DFT results

Within SCAN, TaVPt2Al2 in P-4m2 is found to have a volume per atom of 17.1 Å3/atom.

Within HSE06, cubic ScTiMo4 in F-43m, no. 216 is found to have a volume per atom of 17.2 Å3/atom.

Within HSE06, rhombohedral Ga3AlPAs3 in R3m, no. 160 (at 6 GPa) is found to have a volume per atom of 20.8 Å3/atom.

Within MACE-MPA-0 (machine-learned potential), trigonal barium disilicide is found to have a volume per atom of 25.7 Å3/atom. When BaSi2 (P-3m1) is measured, the volume is 25.20 Å³/atom (diffraction).

Within PET-MAD-S 1.6 (machine-learned potential), monoclinic HfNbMo2N4 in P2/m, no. 10 is found to have a volume per atom of 10.7 Å3/atom.

Within optB88-vdW, TiWS2Te2 in P-6m2 (+1% uniaxial strain along [11-20]) is found to have a volume per atom of 22.4 Å3/atom.

tetragonal Hf4RhIn in P4/mmm, no. 123 (-1.2% biaxial strain in the (001) plane) was studied in r²SCAN, where its volume per atom equals 20.3 Å3/atom.

Within r²SCAN, orthorhombic Hf2MoSi6 in C222, no. 21 is found to have a volume per atom of 15.0 Å3/atom.

Within PBEsol, Zr4InN2S in P-6m2 is found to have a volume per atom of 15.8 Å3/atom.

Within r²SCAN, tetragonal PtRhAl2 in I4/mmm, no. 139 is found to have a volume per atom of 13.8 Å3/atom.

Within r²SCAN, hexagonal Fe3GaPb2 in P6/mmm, no. 191 is found to have a volume per atom of 18.6 Å3/atom.

Within r²SCAN, rhombohedral NbTiCN in R3m, no. 160 (at 7.5 GPa) is found to have a volume per atom of 10.2 Å3/atom.

hexagonal NbTiSi in P-62m, no. 189 was studied in BLYP, where its volume per atom equals 16.6 Å3/atom.

monoclinic Mg2Au2Al in C2/m, no. 12 was studied in PBEsol, where its volume per atom equals 18.6 Å3/atom.

RhPt2Sn2 in P-3m1 was studied in HSE06, where its volume per atom equals 19.0 Å3/atom.

Within PET-OMat-S (machine-learned potential), cubic Ba2AuBi in Fm-3m, no. 225 is found to have a volume per atom of 37.4 Å3/atom.